When AlB4Mo (P6/mmm) is calculated with OFR2, the cell volume per atom is 8.6 Å³ per atom.

We ran OFR2 on Al2ZrO5 (Cmcm) (-1% biaxial strain in the (001) plane) and found that its cell volume per atom is 11.0 Å³ per atom.

When AsCdInS (R3m) (uniaxial strain ε = -1.5% along [0001]) is calculated with HSE06, the cell volume per atom is 26.9 Å³ per atom.

When zincblende indium(III) antimonide (F-43m) (uniaxial strain ε = -2% along [110]) is calculated with HSE06 (remark: doubtful: the k-mesh, or the interpolation on it, may be too coarse), the cell volume per atom is 34.6 Å³ per atom. When unstrained InSb (F-43m) is measured, the volume is 33.98 Å³/atom (diffraction).

When AgAu6Li (Cmmm) (uniaxial strain ε = +1.5% along [010]) is calculated with PBEsol, the cell volume per atom is 16.5 Å³ per atom.

When ordered Ba2Zn0.5Cd0.5 (Cmmm) is calculated with PBEsol, the cell volume per atom is 42.1 Å³ per atom.

We ran PET-OMat-S (machine-learned potential) on hexagonal indium(III) nitride (uniaxial strain ε = +1.5% along [1-100]) and found that its cell volume per atom is 16.2 Å³ per atom. Experimentally, unstrained InN (P63mc) has a volume of 15.39 Å³/atom (diffraction).

When AuLa2Pt (P4/mmm) is calculated with r²SCAN, the cell volume per atom is 25.6 Å³ per atom.

We ran HSE06 on GeVZr (P4/nmm) and found that its cell volume per atom is 16.7 Å³ per atom.

When N2WZr (P-6) is calculated with PET-MAD-S 1.6 (machine-learned potential), the cell volume per atom is 11.8 Å³ per atom.

When WZ indium(III) phosphide (uniaxial strain ε = +0.5% along [1-100]) is calculated with PBEsol+D3, the cell volume per atom is 25.5 Å³ per atom. In experiments on unstrained InP (F-43m), the volume is 25.41 Å³/atom (diffraction).

We ran PET-OMat-S (machine-learned potential) on Au2NaPSe4 (I222) (external pressure of 1.5 GPa) and found that its cell volume per atom is 25.4 Å³ per atom.

When ZrAgGa (I4mm) is calculated with HISS, the cell volume per atom is 18.2 Å³ per atom.

When AgIn2AsTe2 (I-4m2) is calculated with HSE06, the cell volume per atom is 32.2 Å³ per atom.

We ran r²SCAN on HgP2 (Pna2_1) (uniaxial strain ε = -0.75% along [001]) and found that its cell volume per atom is 23.0 Å³ per atom.

We ran r²SCAN on OSc6 (P-31m) (uniaxial strain ε = -1.5% along [0001]) and found that its cell volume per atom is 20.8 Å³ per atom.